Fe3C (P6322): theory against experiment

Lattice constant c: calculated: DFT (r2SCAN) 4.32 Å; DFT-PBEsol 4.256 Å | expt.: 4.35 Å (ε); 4.354 Å
Lattice constant a: calculated: DFT-PBEsol 4.581 Å; DFT (r2SCAN) 4.665 Å | expt.: 4.77 Å (ε)